Simulation summary

Formula & Symmetry & experiment & Method & Result \\
\hline
HfN on 2.4 nm HfO2 and 0.7 nm SiO2, oxygen plane with 3 N & - & - & PBE & work of separation (WoS) 7.95 J m⁻² \\
Bi₂ClO₄Sc & P4/mmm & - & HSE06 & calculated bandgap 2.66 eV \\
Cu₃Rb₃Sb₂ & R-3m & - & r²SCAN+rVV10 & formation energy per atom -0.25 eV/atom \\
solid solution of 50 mol% ZnTe in CdTe, As-doped at a level of 10^18 cm⁻³, after growth at 600 °C with anion share 0.2 & - & - & VASP (PBEsol with hybrid band edges) & log10 of the p-type carrier density in 1/cm³ 17.74; log₁₀(compensating charge density/cm⁻³) 17.02; solid solubility as log10(atoms/cm³) 18.24; supersaturation Δμ -0.0738 eV \\
lithium tetrahydroberyllate & Fd-3m & Li2BeH4 (P21/c): volume = 8.76 Å³/atom (293 K, diffraction) & r²SCAN+rVV10 & V/N 7.3 Å^3/atom \\
AuInO₂ & P6₃/mmc & - & r²SCAN & mass per unit volume 9.68 g/cc; energy relative to competing phases 26 meV per atom; cohesive energy of the solid 4.05 eV/atom \\
CPtSc₃ & Pm-3m & - & the learned potential PET-MAD, at its own relaxed structure and not DFT's & MLIP-relaxed volume 17.19 Å^3/atom; formation energy from a machine learning potential at its own optimized geometries -0.858 eV/atom; MLIP energy above competing phases (MLIP-relaxed structures) 85 meV per atom \\
double perovskite Ba₂O₆SbSc & - & - & r²SCAN & elastic shear modulus 101 GPa; Young modulus 248 GPa \\
BaInLuO₄ & Pnma & - & r²SCAN & V/N 14.5 Å^3/atom \\
(101)-oriented ErPt surface & Pnma & - & r²SCAN & electron work function 2.80 eV \\
Cl₆INb₃ & I4/mmm & - & r²SCAN+rVV10 & formation energy per atom -1.42 eV/atom \\
AcAs₄KRh₄ & P4/mmm & - & r²SCAN+rVV10 & K 73 GPa; elastic shear modulus 39 GPa; Young modulus 99 GPa \\